Calculated properties

crystal & symmetry & system & method & remark & result & experiment \\
\hline
zinc-blende AlAs & F-43m & (110) surface, 12.2 Å film & PBEsol & - & ionization potential 5.40 eV & AlAs (F-43m): ionisation energy = 6 eV \\
InGaPAs & #160 & - & SevenNet-l3i5+D3(BJ) (machine-learned potential) & - & V/N 24.2 A^3/atom & - \\
MgCd2PAs & P3m1 & neutral Cd interstitial, 30-atom cell, from the pure elements & PET-OMat-S (machine-learned potential) & - & defect formation enthalpy ΔH_f 1.64 eV & - \\
SiGe & #8 & Bi-on-Ge substitution (site 3 of 6), 1 of 18 replaced & PBEsol & doubtful & substitution energy 1.13 eV & - \\
rhombohedral perovskite LaAlO3(11-20) slab & - & film 5.4 angstroms in thickness & PBE+D3 & - & ionization potential 5.76 eV & - \\
KY2AgO4(010) slab & #12 & film 6.8 angstroms in thickness & PBEsol & - & γ_surf 0.92 J/m^2 & - \\
NiAg2Cu2Al5 & Cm & (010) surface, 6.1 Å film & r2SCAN & - & vacuum work function 4.66 eV & - \\
Cr2Si2Te5S & - & two-dimensional crystal & rSCAN & doubtful: it includes the strain energy of another functional's geometry & ΔE_f -0.37 eV atom⁻¹ & - \\
Sn2STe(11-20) slab & #166 & film 8.5 angstroms in thickness & PET-OMAD-S (machine-learned potential) & - & γ_surf 0.27 J/m^2 & - \\
CuSe2 & #58 & - & PBEsol & doubtful: it includes the strain energy of another functional's geometry & ΔE_f -0.10 eV atom⁻¹ & formation enthalpy = -43.1 kJ/mol (at 298 K, by calorimetry) \\
WVS3Se & P3m1 & neutral S vacancy (site 3 of 3), 24-atom cell & LDA & - & DOS near E_F (about ±0.4 eV) 0.292 states/eV per atom & - \\
CaSnF2I2 & #99 & two-dimensional crystal, 1 monolayer & HSE06@PBE & doubtful & CBM depth below vacuum 3.38 eV & - \\
IrTe2 & Pa-3 & (001) surface, 9.8 Å film & PBE & - & avg. NN distance r_NN 2.634 Å; extent of the slab's atomic coordinates along the surface normal 8.284 Å; shortest interatomic contact 2.588 Å & - \\
delta′-NbN & P63/mmc & - & WC & - & DOS near E_F (about ±0.2 eV) 0.206 states/eV per atom; mean carrier speed at the Fermi energy 4.545 10⁵ m/s & - \\
Ta2NbC3(001) slab & #71 & film 9.5 angstroms in thickness & RPBE & - & vacuum work function 3.65 eV & - \\
InAl3N4 & #156 & Ge-on-Al substitution (site 1 of 3), 1 of 12 replaced & MACE-MPA-0 (machine-learned potential) & - & substitution energy 2.55 eV & - \\
BN & #187 & two-dimensional crystal, 3 monolayers & rVV10 & - & ionization potential 5.84 eV & - \\
Y2Sc4In2CN7 & #121 & intermediate pair & HSE06 & - & computed occupied-unoccupied gap 0.000 eV & - \\
K2Se3 & Cmc21 & (110) surface, 17.9 Å film & WC & - & computed smallest valence-to-conduction band gap at the same k-point 0.781 eV & - \\
CuSe & F-43m & (110) surface, 7.6 Å film & r2SCAN & - & γ_surf 0.49 J/m^2 & - \\
FeCo2(0001) slab & #164 & film 12.3 angstroms in thickness & PBE & - & γ_surf 2.25 J/m^2 & - \\
Rb2Li2SeS & #11 & neutral interstitial Se, 24 atoms/cell & r2SCAN & - & largest atomic shift in the host crystal 1.237 Å & - \\
MoReS4 & #8 & two-dimensional crystal, 1 monolayer & PBE+D3(BJ) & - & vacuum work function 4.48 eV & - \\
BaNaCuO2 & #15 & - & PBE & doubtful & average electron effective mass 0.80 m₀ & - \\
GaAlNAs & P3m1 & - & WC & - & DOS near E_F (about ±0.4 eV) 0.136 states/eV per atom & - \\
L12 CuPd3 & - & - & PBE & - & V/N 14.6 A^3/atom & - \\
InAlPSb & #160 & - & revPBE & doubtful: the gap is so narrow that the bands may be crossed or inverted & computed bandgap 0.13 eV & - \\
diamond cubic Sn & - & neutral interstitial Sn, relative to the pure elements, supercell of 32 atoms & PBEsol & - & defect formation enthalpy ΔH_f 1.70 eV & - \\
K2PbPBr & #65 & - & SevenNet-l3i5 (machine-learned potential) & doubtful: it relaxed to a cell whose proportions differ from the given one's by over 8% & ω_max(Γ) of the simulation cell 227.9 cm⁻¹ & - \\
CoZn(10-10) slab & #191 & film 15.5 angstroms in thickness & PBE & - & total magnetic moment per atom 0.68 μ_B/atom & - \\
CrB & - & (001) slab, with a thickness of about 9 Å & optB86b-vdW & - & total magnetic moment per atom 0.19 μ_B/atom & - \\
LiMgN & - & (101) film, about 12 Å thick, with Ag for the outermost Li & HSE06 & - & CBM depth below vacuum 2.67 eV & - \\